SnGe5N8 (space group F-43m), on the lattice of SnSi5N8 by HSE06 hybrid DFT -> elastic constant C44 251.8 GPa, Poisson's ratio (Hill average) 0.325, longitudinal speed of sound in a polycrystal 9.293 km/s, transverse speed of sound in a polycrystal 4.734 km/s, elastic Debye temperature 760.3 K
monoclinic ordered Cd<sub>2</sub>Sn<sub>0.5</sub>Si<sub>0.5</sub>O<sub>4</sub> (space group P2/m) by HSE06 hybrid DFT (remark: doubtful) -> hole mass (harmonic mean over directions) 4.822 m_e
YWAs3 (space group P21/m), -1.5% biaxial strain in the (001) plane by r2SCAN meta-GGA -> longest distance from W to its first shell of neighbours 2.627 Å, strain normal to the (001) plane 1.134 %
tetragonal InRhFeHf (space group P4/nmm) by MACE-MPA-0 (machine-learned potential) -> energy relative to the F-43m order -12.60 meV/atom
trigonal In<sub>9</sub>BiNi<sub>5</sub> (space group P31m) by r²SCAN+rVV10 -> volume 19.6 Å³ per atom
In2Al3Ga3P6Sb2 (space group Cm) by HSE06 hybrid DFT -> calculated smallest direct gap 0.602 eV
Ti4ZrFe5 (space group P4/mmm), at 6 GPa by DFT (PBEsol) -> volume 12.6 Å³ per atom
tetragonal ordered MnGa<sub>0.5</sub>Al<sub>0.5</sub> (space group P4/mmm) by HSE06 hybrid DFT -> calculated band gap 0.00 eV
tetragonal SnRu<sub>2</sub>Y<sub>3</sub> (space group P4/mmm) by HSE12s+SOC -> calculated band gap 0.00 eV
trigonal Hf<sub>3</sub>In<sub>2</sub>N<sub>4</sub> (space group P-3m1) by HSEsol -> density of states within about 0.2 eV of the Fermi level 0.156 states/eV per atom
trigonal ZnPtPdTe<sub>6</sub> (space group P312) by DFT (PBEsol) -> density of states within about 0.2 eV of the Fermi level 0.470 states/eV per atom
monoclinic AlIn<sub>2</sub>P<sub>2</sub>As (space group Cm) by DFT (PBEsol) -> electron effective mass 0.08 electron masses
orthorhombic Ni<sub>5</sub>PdFe<sub>2</sub> (space group Pmmm) by r2SCAN meta-GGA -> density of states within about 0.2 eV of the Fermi level 0.626 states/eV per atom, spin polarisation near the Fermi level -52.17 %, largest spin moment on one atom 3.201 μB
Nb2InSn3 (space group Fdd2) by rMS-RPBEl (remark: doubtful: it includes the strain energy of another functional's geometry) -> formation energy -0.13 eV per atom
LaMnSbO6 (space group P312), at 3 GPa by HSE06 hybrid DFT (remark: doubtful) -> hole mass (harmonic mean over directions) 2.844 m_e
Li3UO4 (space group Pmmm) by HSE06 hybrid DFT -> largest spin moment on one atom 0.843 μB
Ni2GaS4 (space group Fd-3m) by DFT (PBEsol) -> lowest optical phonon at the zone centre (negative if imaginary) 100.3 cm⁻¹
Nb4InGaC2 (space group P-6m2) by WC -> reflectance at 589 nm 48.97 %, refractive index at 589 nm 3.912, extinction coefficient at 589 nm 2.557, refractive index at 193 nm 1.966, extinction coefficient at 193 nm 2.804
MgZrNi4 (space group F-43m) by r2SCAN meta-GGA -> formation energy -0.38 eV per atom
orthorhombic InHg<sub>2</sub>RbTe<sub>4</sub> (space group I222) by r2SCAN meta-GGA -> volume 39.8 Å³ per atom
tetragonal NiAu<sub>6</sub>V (space group P4/mmm) by DFT (PBEsol) -> formation energy 0.09 eV per atom
monoclinic Sn<sub>3</sub>In<sub>3</sub>Co<sub>4</sub> (space group P2/c) by PET-OMat-S (machine-learned potential) -> lowest optical phonon at the zone centre (negative if imaginary) 49.86 cm⁻¹
trigonal Sn<sub>5</sub>Se<sub>7</sub> (space group P-3m1), at the lattice parameters of Sn<sub>5</sub>Te<sub>7</sub> by r2SCAN meta-GGA -> density of states within about 0.4 eV of the Fermi level 0.388 states/eV per atom
Ca3GeO5 (space group P-43m) by AK13 -> mean electronic relative permittivity 3.119, long-wavelength refractive index (mean over directions) 1.766, birefringence (extraordinary less ordinary index) 0.000
UIr2Ge2 (space group I4/mmm) by r2SCAN meta-GGA (remark: not the ground state; doubtful) -> lowest optical phonon at the zone centre (negative if imaginary) 41.36 cm⁻¹
HfZrRuNi (space group P4mm) by SevenNet-l3i5 (machine-learned potential) -> volume 17.2 Å³ per atom
grattarolaite (Fe<sub>3</sub>PO<sub>7</sub>) (space group R3m) by DFT (PBEsol) (remark: not the ground state) -> volume 11.8 Å³ per atom; vs measured: volume = 11.54 Å³/atom (diffraction)
orthorhombic SnIn<sub>2</sub>ZnP<sub>4</sub> (space group Pmm2) by HSE06 hybrid DFT -> volume 24.3 Å³ per atom
nitronium nitrate (dinitrogen pentoxide) by DFT-LDA -> calculated band gap 0.64 eV
hcp iron (space group P6<sub>3</sub>/mmc), magnetic moments in a 120° spiral by WC (remark: doubtful: it includes the strain energy of another functional's geometry) -> energy relative to the parallel start 0.004 meV per Fe atom
MgSnS2 (space group P4/nmm) by r2SCAN meta-GGA -> electron effective mass 1.21 electron masses
monoclinic SnGa<sub>2</sub>NiAg<sub>2</sub>La<sub>3</sub> (space group Cm) by DFT (PBEsol) -> volume 22.3 Å³ per atom